{"formula": "ordered Si0.5Ge0.5", "sg": "P3m1", "xc": "Tersoff (force field)", "remark": "without LO-TO splitting", "highest zone-center phonon frequency [cm-1]": 507, "experiment": "Si0.5Ge0.5 (diamond-type random alloy, Fd-3m): highest zone-centre phonon = 490 cm⁻¹ (film, 300 K, Raman scattering)"}
{"formula": "Ti3V2CN4", "sg": "R3m", "xc": "PET-MAD-S 1.6 (machine-learned potential)", "remark": "without LO-TO splitting", "highest zone-center phonon frequency [cm-1]": 669}
{"formula": "NiRu", "sg": "P4/mmm", "case": "-1.5% [100] uniaxial strain", "xc": "LDA", "remark": "without LO-TO splitting", "highest zone-center phonon frequency [cm-1]": 249}
{"formula": "osbornite (titanium mononitride)", "case": "+1% uniaxial deformation along [110], cell otherwise fixed", "xc": "MEAM (force field)", "remark": "without LO-TO splitting", "highest zone-center phonon frequency [cm-1]": 548}
{"formula": "Al2AsP", "sg": "P-4m2", "xc": "GGA-PBE", "remark": "without LO-TO splitting", "highest zone-center phonon frequency [cm-1]": 403}
{"formula": "hcp Ru", "sg": "P63/mmc", "case": "-2.4% biaxial strain in the (10-10) plane", "xc": "PW91", "remark": "without LO-TO splitting", "highest zone-center phonon frequency [cm-1]": 289}
{"formula": "Fe4RbKAs4", "sg": "Cmmm", "xc": "SevenNet-l3i5 (machine-learned potential)", "remark": "without LO-TO splitting", "highest zone-center phonon frequency [cm-1]": 276}
{"formula": "TiNiSi", "sg": "P-62m", "xc": "SevenNet-0 (machine-learned potential)", "remark": "without LO-TO splitting", "highest zone-center phonon frequency [cm-1]": 341}
{"formula": "ordered SnS0.5Se0.5", "case": "sheet", "xc": "GGA-PBE", "remark": "without LO-TO splitting", "highest zone-center phonon frequency [cm-1]": 262}
{"formula": "ordered HgS0.5Se0.5", "sg": "P-4m2", "case": "at the lattice parameters of Cd2SSe", "xc": "PET-OMAD-S (machine-learned potential)", "remark": "without LO-TO splitting", "highest zone-center phonon frequency [cm-1]": 235}
{"formula": "Mg2BaP2", "sg": "P-3m1", "xc": "PET-OMat-S (machine-learned potential)", "remark": "without LO-TO splitting", "highest zone-center phonon frequency [cm-1]": 296}
{"formula": "trigonal elemental selenium", "sg": "P3_221", "case": "(0001) in-plane biaxial strain of -0.8%", "xc": "optB88-vdW", "remark": "without LO-TO splitting", "highest zone-center phonon frequency [cm-1]": 195, "experiment": "unstrained Se (trigonal, P3121): highest zone-centre phonon = 237 cm⁻¹ (A1 mode, Raman scattering)"}
{"formula": "CdHgSe2", "sg": "P3m1", "case": "-2.4% uniaxial strain along [1-100]", "xc": "GGA-PBE", "remark": "without LO-TO splitting", "highest zone-center phonon frequency [cm-1]": 170}
{"formula": "GeBi2Se2Te2", "case": "sheet", "xc": "PET-OMat-S (machine-learned potential)", "remark": "without LO-TO splitting", "highest zone-center phonon frequency [cm-1]": 164}
{"formula": "Sb2Se2Te", "sg": "R-3m", "case": "-1.5% [1-100] uniaxial strain", "xc": "PBE+D3(BJ)", "remark": "without LO-TO splitting", "highest zone-center phonon frequency [cm-1]": 195}
{"formula": "Ba3ZnP2Te", "sg": "P4/mmm", "xc": "MACE-MPA-0 (machine-learned potential)", "remark": "without LO-TO splitting", "highest zone-center phonon frequency [cm-1]": 407}
{"formula": "SnGe", "sg": "F-43m", "xc": "LDA", "remark": "without LO-TO splitting", "highest zone-center phonon frequency [cm-1]": 232}
{"formula": "GeBi2Te4", "sg": "R-3m", "case": "(0001) in-plane biaxial strain of -3%", "xc": "optB88-vdW", "remark": "without LO-TO splitting", "highest zone-center phonon frequency [cm-1]": 156, "experiment": "unstrained GeBi2Te4 (R-3m): highest zone-centre phonon = 159.8 cm⁻¹ (single crystal, 4 K, Raman scattering)"}
{"formula": "B1 indium(III) nitride", "case": "at the lattice parameters of ZrN", "xc": "GGA-PBEsol", "remark": "without LO-TO splitting", "highest zone-center phonon frequency [cm-1]": 350, "experiment": "InN (F-43m): highest zone-centre phonon = 457 cm⁻¹ (film, Raman scattering)"}
{"formula": "Mo3Nb", "sg": "R-3m", "xc": "GGA-PBEsol", "remark": "without LO-TO splitting", "highest zone-center phonon frequency [cm-1]": 272}
{"formula": "Al2B3N4As", "sg": "Cm", "xc": "PET-OMAD-S (machine-learned potential)", "remark": "without LO-TO splitting", "highest zone-center phonon frequency [cm-1]": 1005}
{"formula": "LiCoOSe", "sg": "R3m", "case": "at 6 GPa", "xc": "PET-OMat-S (machine-learned potential)", "remark": "without LO-TO splitting", "highest zone-center phonon frequency [cm-1]": 419}
{"formula": "ordered Sn0.5Si0.5Se2", "sg": "P-3m1", "xc": "MACE-MPA-0 (machine-learned potential)", "remark": "without LO-TO splitting", "highest zone-center phonon frequency [cm-1]": 453}
{"formula": "HgCaH3", "sg": "R3c", "xc": "PET-MAD-S 1.6 (machine-learned potential)", "remark": "without LO-TO splitting", "highest zone-center phonon frequency [cm-1]": 1150}
{"formula": "GaLuO3", "sg": "C2/m", "xc": "SevenNet-0+D3(BJ) (machine-learned potential)", "remark": "without LO-TO splitting", "highest zone-center phonon frequency [cm-1]": 702}
{"formula": "RbZnCO3F", "sg": "P-6m2", "xc": "LDA", "remark": "without LO-TO splitting", "highest zone-center phonon frequency [cm-1]": 1525}
{"formula": "AlGaIn2O6", "sg": "P-6m2", "case": "under biaxial strain of +2% in the (0001) plane, other dimensions fixed", "xc": "r²SCAN", "remark": "without LO-TO splitting", "highest zone-center phonon frequency [cm-1]": 715}
{"formula": "Nb2CaSr3O9", "sg": "P-3m1", "xc": "MACE-MPA-0+D3(BJ) (machine-learned potential)", "remark": "without LO-TO splitting", "highest zone-center phonon frequency [cm-1]": 846}
{"formula": "ZnCo3N", "sg": "Pm-3m", "xc": "MACE-MPA-0 (machine-learned potential)", "remark": "without LO-TO splitting", "highest zone-center phonon frequency [cm-1]": 447}
{"formula": "titania", "sg": "Fd-3m", "xc": "GGA-PBEsol", "remark": "without LO-TO splitting", "highest zone-center phonon frequency [cm-1]": 990, "experiment": "TiO2 (rutile, P42/mnm): highest zone-centre phonon = 826 cm⁻¹ (single crystal, B2g mode)"}
{"formula": "rosiaite-type lead metaantimonate", "case": "pressure: 4.5 GPa", "xc": "GGA-PBE", "remark": "without LO-TO splitting", "highest zone-center phonon frequency [cm-1]": 641}
{"formula": "Zr2SiO3", "sg": "P-6m2", "xc": "MACE-MPA-0 (machine-learned potential)", "remark": "doubtful: it relaxed to a cell whose proportions differ from the given one's by over 8%; without LO-TO splitting", "highest zone-center phonon frequency [cm-1]": 460}